Calculated properties

| Crystal | Symmetry | Case | experimental value | Functional | Remark | Result |
|---|---|---|---|---|---|---|
| GeSi₃O₈ | C2/m | fluorine at the oxygen position (F_{O}) (site 1 of 3), 12.5% F doping | - | AM05 | - | computed largest E_g near the Fermi energy 1.607 eV; computed HOMO-LUMO gap 0.000 eV |
| MoPt₂ | - | (001) surface slab, roughly 12 Å in thickness, outermost Pt sites occupied by Ag | - | GGA-PBEsol | - | E_vac − E_F 4.74 eV |
| Cd₁₀SeSTe₈ | Pm | - | - | PET-MAD-S 1.6 (machine-learned potential) | - | ΔE_f -0.60 eV atom⁻¹ |
| ScInN2 | P4/mmm | - | - | GGA-PBE | - | Voigt–Reuss–Hill shear modulus 111.8 GPa; VRH-averaged elastic modulus E 277.5 GPa; Poisson's ratio (Voigt–Reuss–Hill average) 0.241; longitudinal wave velocity of the polycrystalline aggregate 7.183 km/s; isotropic aggregate V_S 4.195 km/s; elastic Debye temperature θ_D 600.5 K |
| face-centered cubic magnesium | - | - | - | GGA-PBEsol | - | density of states within about 0.2 eV of the Fermi energy 0.481 states/eV per atom; average v_F 10.87 10⁵ m/s |
| Au3Li | Pm-3m | Pd substituting for Li, 12.5% Pd | - | r²SCAN | doubtful | density of states within about 0.4 eV of the Fermi energy 0.271 states/eV per atom |
| zircon-type hafnium silicate | - | antimony at the silicon position (Sb_{Si}), 1/8 substitution | undoped HfSiO4 (amorphous): band gap 6.0 eV | DFT-LDA | - | computed largest E_g near the Fermi energy 2.375 eV; computed HOMO-LUMO gap 0.297 eV |
| hcp aluminum | P6₃/mmc | (101̄0) surface plane, t_film = 7.4 Å | Al (Fm-3m): work function 4.1 eV (gate electrode metal) | PW91 | - | E_vac − E_F 4.48 eV |
| W4SeS7 | - | neutral S vacancy (site 1 of 3) in a sheet, 36-atom cell, from the pure elements | - | PET-MAD-S 1.6+D3(BJ) (machine-learned potential) | - | E_form 3.29 eV |
| CuAu-ordered InGaP₂ | - | - | - | PET-OMat-S (machine-learned potential) | - | highest Gamma-point phonon wavenumber of the calculated cell 350.8 1/cm |
| TiHf₂NbC₄ | C2/m | - | - | PET-MAD-S 1.6 (machine-learned potential) | without LO-TO splitting | highest optical phonon frequency at Γ 702 1/cm |
| CdSn₃O₄ | Amm2 | atomically thin sheet, 2L | - | DFT-LDA | - | cleavage energy E_cl 0.63 J m⁻² |
| boron nitride (BN) | Fmm2 | atomically thin sheet, 5L | BN (cubic, F-43m): electron affinity -0.3 eV | PBE0@PBE | - | EA 1.21 eV |
| FeCo2Ni | P4/mmm | - | - | GGA-PBEsol | - | a 3.475 angstrom; lattice parameter c 3.504 angstrom |
| RuIr | - | (110) surface slab, t_film ≈ 8 Å, surface ∥ parent {100}_cubic | - | GGA-PBEsol | - | E_vac − E_F 5.37 eV |
| HfTi₃N₄ | Cmmm | - | - | GGA-PBE | - | ΔE_f -1.73 eV atom⁻¹ |
| Fe₂Co₅ | - | (100) surface slab, t_film ≈ 8 Å, surface ∥ parent {310}_cubic | - | r²SCAN | - | density of states within about 0.2 eV of the Fermi energy 0.733 states/eV per atom; spin polarisation in the vicinity of the Fermi level -72.19 %; highest spin magnetic moment among all atomic sites 3.157 Bohr magnetons |
| Sc5InN6 | C2/m | - | - | GGA-PBE | - | a 16.68 angstrom; lattice constant b 3.224 angstrom; lattice parameter c 5.573 angstrom |
| hafnium ditelluride (HfTe₂) | P3̄m1 | atomically thin sheet, 3L | - | r²SCAN | - | E_vac − E_F 4.83 eV |
| Al₂Cu | P3̄m1 | neutral interstitial copper (Cuᵢ), +2% biaxial strain in the (0001) plane (cubic {111}), 27-atom supercell | - | PBE+D3 | doubtful | density of states within about 0.4 eV of the Fermi energy 0.293 states/eV per atom |
| SrHg | R3̄m | - | SrHg (Pm-3m): volume 30.16 Å³/atom (diffraction) | GGA-PBEsol | - | atomic volume 30.1 Å³ per atom |
| AlB3P4 | P-43m | - | - | GGA-PBEsol | - | density 2.780 g/cm3; average nearest-neighbor distance 2.050 angstrom; a 4.784 angstrom; mean separation ⟨d⟩ between boron and its 4 closest neighbors 2.025 angstrom; mean separation ⟨d⟩ between aluminum and its 4 closest neighbors 2.228 angstrom |
| SnSiGe₂ | Pmm2 | phosphorus at the silicon position (P_{Si}), 12.5% P doping | - | GGA-PBEsol | - | a 4.144 angstrom; lattice constant b 4.127 angstrom; lattice parameter c 5.837 angstrom; average nearest-neighbor distance at the 4-coordinate dopant site 2.526 angstrom; change in cell volume per atom 0.359 % |
| wakefieldite (yttrium orthovanadate) | - | (100) surface plane, t_film = 3.6 Å | - | GGA-PBEsol | - | VBM depth below vacuum 7.06 eV |
| In₃GaP₄ | Cm | (010) surface plane, t_film = 8.1 Å | - | GGA-PBEsol | - | EA 3.79 eV |
| SrCa₂F₆ | I4/mmm | neutral fluorine vacancy (V_{F}) (10-fold site), 36-atom supercell, referenced to the pure elements | - | r²SCAN | - | E_form 6.95 eV |
| SnGe₃ | Fmm2 | gallium at the tin position (Ga_{Sn}), 1/8 substitution | - | GGA-PBEsol | - | density of states within about 0.4 eV of the Fermi energy 0.130 states/eV per atom |
| Cs₂NaAlCl₆ | Fm3̄m | neutral interstitial hydrogen (Hᵢ), 30-atom supercell, referenced to the pure elements | - | GGA-PBEsol | - | E_form 2.35 eV |
| LaCuSb2 | P4/nmm | (100) surface, 6.6 Å film | bulk LaCuSb2 (P4/nmm): band gap 0 eV (a metal, no gap) | r²SCAN | - | computed band gap 0.00 eV |
| InGaAl₂N₄ | P4̄2m | - | - | HSE06@PBE | - | computed largest E_g near the Fermi energy 3.293 eV; computed HOMO-LUMO gap 3.293 eV |
| fluorite-type platinum dialuminide | - | neutral interstitial oxygen (Oᵢ), cell size N_atoms = 24 | - | GGA-PBEsol | - | maximum host-atom displacement 0.217 angstrom |
| wurtzite zinc telluride | P6₃mc | - | ZnTe (F-43m): formation enthalpy -28.1 kcal/mol (298 K) | BLYP | doubtful: it includes the strain energy of another functional's geometry | ΔE_f -0.43 eV atom⁻¹ |